First-principles data

We ran hybrid DFT (HSE06) on cubic Co2MnGe (Fm-3m, #225) and found that its volume per atom is 11.8 Å³ per atom.
When rhombohedral GeAs2Te4 (R-3m, #166) (-3.6% strain applied along the [1-100] axis) is calculated with rVV10, the volume per atom is 28.9 Å³ per atom.
As measured, unstrained BaS3 (P21212) has a volume of 24.16 Å³/atom (diffraction). We ran hybrid DFT (HSE06) on tetragonal BaS3 (P-42_1m, #113) (biaxial ε∥ = +1.5%, (001) plane) and found that its volume per atom is 25.6 Å³ per atom.
When trigonal Cu2MgPd3 (P-3m1, #164) is calculated with DFT (r2SCAN), the volume per atom is 14.2 Å³ per atom.